DFT results

crystal & space group & system & theory & remark & VBM depth below vacuum [eV] & measured \\
\hline
SnLi$_{2}$O$_{3}$ & Cmc2$_{1}$ & (100) facet, thickness t = 10.1 Å & LDA & - & 6.50 & - \\
full-Heusler K$_{2}$CsSb & - & (110) facet, thickness t = 9.1 Å & PBEsol & - & 2.65 & K2CsSb (Fm-3m): ionisation energy = 1.9 eV (film, photoemission threshold) \\
AgScSrTe$_{3}$ & P2$_{1}$/m & (010) facet, thickness t = 8.5 Å & PBEsol & - & 4.80 & - \\
double perovskite RhZnLa$_{2}$O$_{6}$ & - & (010) facet, thickness t = 8.5 Å & HSE06 & doubtful: this k-mesh is coarse for a metal & 6.19 & - \\
GaBr$_{2}$ & - & (001) film, ≈10-Å-thick layer & TASK & - & 7.11 & - \\
Ag$_{2}$SrGeS$_{4}$ & I222 & (001) facet, thickness t = 7.6 Å & HISS+SOC & - & 6.37 & - \\
KP & P212121 & (100) surface, 15.0 Å film & HISS & - & 2.54 & - \\
CsLuTe2 & R-3m & (11-20) surface, 6.6 Å film & r2SCAN+SOC & - & 3.96 & - \\
HgMgS$_{2}$ & Pmc2$_{1}$ & (010) facet, thickness t = 14.0 Å & r2SCAN & - & 6.48 & - \\
MnTiO$_{4}$ & P2/c & (001) facet, thickness t = 7.3 Å & r2SCAN & not the ground state & 6.81 & - \\
BeNaP & P4/nmm & (100) facet, thickness t = 5.6 Å & HSE06 & - & 4.18 & - \\
PbFeO$_{3}$ & R-3 & sheet, 2 monolayers & TASK & - & 3.99 & - \\
Sr$_{2}$AsCl & R-3m & (11-20) facet, thickness t = 8.9 Å & HISS & - & 3.98 & - \\
CdBaAsF & P4/nmm & (100) facet, thickness t = 13.1 Å & WC & - & 3.39 & - \\
ScRbTe$_{2}$ & R-3m & (11-20) facet, thickness t = 4.3 Å & HSE06 & - & 5.26 & - \\
K2AgVSe4 & Fddd & (100) surface, 4.4 Å film & PBEsol & - & 3.87 & - \\